Calculated properties

1. WCa2TeO8 in Pnc2: r2SCAN density 5.24 g/cm³, energy above competing phases 14 meV/atom, cohesive energy 5.50 eV/atom
2. TaSr2N3 in C2/c: r2SCAN density 6.20 g/cm³, energy above competing phases -154 meV/atom, cohesive energy 5.66 eV/atom
3. Zn2Pt2ScBa3O3 in P4/mmm: r2SCAN bulk modulus 72 GPa
4. Pt6Cu5LiO12 in P2/m, (21-1) surface plane: r2SCAN adsorption energy of H2O by r2SCAN -1.39 eV, adsorption energy of NH3 by r2SCAN -2.20 eV, adsorption energy of H2O less that of NH3 by r2SCAN 0.81 eV
5. ReMo2AsTe3 in P-1: r2SCAN density 7.82 g/cm³, energy above competing phases 96 meV/atom, cohesive energy 4.25 eV/atom, states at Fermi level 0.19 per eV per atom
6. MgTiO2 in P63/mmc: r2SCAN volume 9.3 Å³ per atom
7. zinc-blende InP, (110) surface plane: learned potential, on a structure that it relaxed and DFT didn't adsorption energy of O by a learned potential, on a structure that it relaxed and DFT didn't 1.02 eV, adsorption energy of S by a learned potential, on a structure that it relaxed and DFT didn't 0.20 eV, adsorption energy of O less that of S by a learned potential, on a structure that it relaxed and DFT didn't 0.82 eV
8. AlRe3TaSc in P6_3mc: r2SCAN volume 16.4 Å³ per atom
9. ZnLa4O4TeSe2 in I-4m2, As(Se): r²SCAN, against HSE06's band edges dopant acceptor level above the valence-band top 0.77 eV, defect's deepest level, from the nearer band edge 0.77 eV
10. SrPbAl4O14B4 in P-1: r2SCAN mean surface energy of the equilibrium shape 0.45 J/m², share of the equilibrium shape on its main form of face 42 %, flatness of the equilibrium shape 1.4, elongation of the equilibrium shape 2.86, sphericity of the equilibrium shape 0.73, formation energy of a 5 nm particle -2.773 eV per atom
11. Bi3Ge3O11 in Pn-3: r2SCAN volume 11.2 Å³ per atom
12. IrPt7O15F in P3_2: B3LYP calculated band gap 0.82 eV
13. Ge(SeO3)(TeO3) in P213: r²SCAN+rVV10 shear modulus 41 GPa, Young's modulus 101 GPa
14. VSe2 in Pnnm, (120) surface plane: r²SCAN+rVV10 work function 5.23 eV [expt.: VSe2 (P-3m1): work function = 5 eV (film, 1 layer, 300 K, synchrotron photoemission)]
15. CaY4AgAlBi in Ima2, neutral Bi vacancy, Bi-rich: r2SCAN defect formation energy 3.87 eV
16. Pd3Lu4 in I4/mmm: r²SCAN+rVV10 energy of formation -0.78 eV per atom